formula; symmetry; case; theory; remark; result; expt.
germanium carbide; R3m, no. 160; -; GGA-PBEsol; -; "calculated largest energy gap near the Fermi level 1.904 eV; calculated gap between the highest occupied and lowest unoccupied levels 1.904 eV"; -
ordered AlP0.75As0.25; Pm, no. 6; neutral phosphorus self-interstitial (P(i)), calculated in a cell of 32 atoms; GGA-PBEsol; doubtful; calculated largest energy gap near the Fermi level 0.371 eV; -
α-lead fluoride; Pnma, no. 62; gold dopant on a lead site (Au(Pb)), on 1 of 8 sublattice sites; DFT-LDA; -; "calculated largest energy gap near the Fermi level 2.398 eV; calculated gap between the highest occupied and lowest unoccupied levels 0.526 eV"; undoped PbF2 (phase not stated): band gap 5.8 eV (300 K)
cubic double perovskite strontium aluminum tantalate; -; -; GGA-PBE; -; "calculated largest energy gap near the Fermi level 3.598 eV; calculated gap between the highest occupied and lowest unoccupied levels 3.598 eV"; -
willemite-II silicon nitride; I-43d, no. 220; -; mBJ; -; "calculated largest energy gap near the Fermi level 5.451 eV; calculated gap between the highest occupied and lowest unoccupied levels 5.451 eV"; Si3N4 (amorphous): band gap 5.0 eV (stoichiometric)
rutile (titanium dioxide); -; phosphorus dopant on an oxygen site (P(O)), on 1 of 16 sublattice sites; r²SCAN; -; "calculated largest energy gap near the Fermi level 1.014 eV; calculated gap between the highest occupied and lowest unoccupied levels 1.014 eV"; undoped TiO2 (rutile, P42/mnm): band gap 3.02 eV (indirect)
GaIn3Se2S2; P3m1, no. 156; neutral missing selenium atom (v(Se)) (site 2 of 2), calculated in a cell of 32 atoms; HSE06@PBE; -; "calculated largest energy gap near the Fermi level 0.969 eV; calculated gap between the highest occupied and lowest unoccupied levels 0.969 eV"; -
Li4AlTaO6; Amm2; neutral Al-on-Li antisite (5-fold site), 36-atom cell; GGA-PBE; -; "calculated largest energy gap near the Fermi level 3.233 eV; calculated gap between the highest occupied and lowest unoccupied levels 0.160 eV"; -
Al12P9Sb2As; Cm, no. 8; neutral phosphorus-on-aluminum antisite (P(Al)) (site 8 of 8), calculated in a cell of 24 atoms; GGA-PBE; -; "calculated largest energy gap near the Fermi level 0.213 eV; calculated gap between the highest occupied and lowest unoccupied levels 0.213 eV"; -
ZrSSe; C2/m, no. 12; nitrogen dopant on a sulfur site (N(S)), doped with 8.33% nitrogen; GGA-PBEsol; -; "calculated largest energy gap near the Fermi level 0.460 eV; calculated gap between the highest occupied and lowest unoccupied levels 0.000 eV"; undoped ZrSSe (alloy, P-3m1): band gap 1.32 eV (optical absorption)
antifluorite magnesium germanide; Fm-3m, no. 225; neutral germanium-on-magnesium antisite (Ge(Mg)), calculated in a cell of 24 atoms; PBE0; -; "calculated largest energy gap near the Fermi level 0.495 eV; calculated gap between the highest occupied and lowest unoccupied levels 0.495 eV"; undoped Mg2Ge (Fm-3m): band gap 0.54 eV (polycrystal)
Ge3N4; P31c; S substituting for N (site 3 of 4), 1 in 16; GGA-PBEsol; -; "calculated largest energy gap near the Fermi level 1.399 eV; calculated gap between the highest occupied and lowest unoccupied levels 0.000 eV"; -